DFT results

crystal & space group & system & functional & remark & result & measured \\
\hline
tetragonal MgZn₂O₃ & #119 & +2% biaxial strain in (110), no Poisson relaxation & GGA-PBEsol & - & strain energy per atom 7.609 meV atom⁻¹; average in-plane stress (σ_xx + σ_yy)/2 (tensile > 0) 5.213 GPa & - \\
orthorhombic HgMgSeTe & #31 & - & SCAN & - & E_f -0.7 eV/atom & - \\
HfWZr2Si4 & Pmm2 & - & GGA-PBEsol & without LO-TO splitting & highest optical phonon frequency at Γ 387 cm⁻¹ & - \\
BeCaO2 & I-42d & +1% biaxial strain in the (001) plane & vdW-DF3-opt1 & - & calculated lowest direct band-gap energy E_dir 4.721 eV & - \\
hexagonal U₂Ni₃Al & #194 & - & SevenNet-0 (machine-learned potential) & - & cell volume per atom 15 Å³ per atom & - \\
rhombohedral Ga₂Al₅P₄As₃ & #160 & keeping the In₂Al₅P₄As₃ lattice & r²SCAN & - & calculated lowest direct band-gap energy E_dir 1.699 eV & - \\
orthorhombic KLaHf₂O₆ & #38 & - & MACE-MPA-0 (machine-learned potential) & - & cell volume per atom 14 Å³ per atom & - \\
cubic carbon monoxide (CO) & #225 & - & r2SCAN+rVV10 & - & compression modulus 191 GPa & CO (P63/mmc): bulk modulus = 1.338 GPa (single crystal, 67.6 K, adiabatic) \\
tetragonal Fe₄IrGa₅ & #123 & - & GGA-PBEsol & - & magnetization M 0.2 Bohr magnetons per atom & - \\
rhombohedral LaNbP₂ & #166 & keeping the LaHfP₂ lattice & PET-MAD-S 1.6 (machine-learned potential) & - & compression modulus 82 GPa & - \\
orthorhombic zinc tin nitride & #33 & - & HSEsol & - & calculated lowest direct band-gap energy E_dir 1.353 eV & - \\
CaVO2H & P4/mmm & - & r²SCAN & - & E_f -2.3 eV/atom & - \\
rhombohedral CaCoNi₂Ga₄ & #166 & (101̄0) in-plane biaxial strain of -1.5% & r²SCAN & - & cell volume per atom 15 Å³ per atom & - \\
Lu2MoO6 & I-42m & - & HSE & - & elastic constant C33 229.4 GPa; elastic constant C44 42.03 GPa; ν_H 0.340; longitudinal wave speed c_L in a polycrystal 5.282 km/s; v_t (polycrystal) 2.603 km/s; elastic-constant Debye temperature T_D 363.7 K & - \\
PbZnSTe & R3m & at 0.5 GPa & r²SCAN & - & cell volume per atom 25 Å³ per atom & - \\
Be2HgSSe2 & Cmc21 & - & GGA-PBEsol & - & D_calc 5.925 g/cc; avg. NN distance r_NN 2.210 Å; a-axis length 11.20 Å; b 6.569 Å; unit-cell parameter c 6.226 Å; average nearest-neighbor distance at the 4-coordinate Be site 2.201 Å & - \\